Simulation summary

r2SCAN predicts that MoCr2C [Cmcm] (+1.5% uniaxial strain along [100], other dimensions held) has a computed E_g of 0.0 eV.
LDA gives monoclinic C₄H₆N₆Se₃ [#15] a computed E_g of 1.2 eV.
HSE06 gives In2Ga3P4As [Cm] (-1% uniaxial strain along [100]) a computed E_g of 1.8 eV.
MS2 predicts that a sheet of CdI2 has a computed E_g of 2.8 eV.
r2SCAN gives hexagonal Al1 As3 B2 [#186] a computed E_g of 0.4 eV.
HSE06 predicts that cubic BaAu₄Sn intermetallic [#216] has a computed E_g of 0.0 eV.
HSE06 gives tetragonal I1 La2 O4 Yb1 [#123] (ε_biax = +3% in the (001) plane) (remark: 4f levels left out) a computed E_g of 3.9 eV.
HSE06 gives orthorhombic V₂O₅ [#59] (remark: doubtful: it relaxed to a cell whose proportions differ from the given one's by over 8%) a computed E_g of 3.7 eV. In the lab, V2O5 (Pmmn) shows an optical gap of 2.31 eV (powder, diffuse reflectance).
HSE06 predicts that tetragonal tin titanium oxide (Sn₂TiO₄) [#135] (uniaxial [110] strain of -3%) has a computed E_g of 1.9 eV. Measurements on Sn2TiO4 (P42/mbc) find an optical gap of 1.5 eV (roughly, the onset of the photovoltage, at an unstated temperature, by surface photovoltage spectroscopy, on a powder).
r2SCAN+SOC predicts that Ag9Li [Pmmm] (on the lattice of Ag9Cu) has a computed E_g of 0.0 eV.
r2SCAN+D3(BJ) predicts that trigonal ordered In₀.₆₂₅Ga₀.₃₇₅Te₀.₅Se₀.₅ [#156] has a computed E_g of 0.3 eV.
HSE06 gives orthorhombic uranium antimonide (USb₂) [#62] a computed E_g of 0.0 eV. In the lab, USb2 (P4/nmm) shows a band gap of 0 eV (a metal, no gap).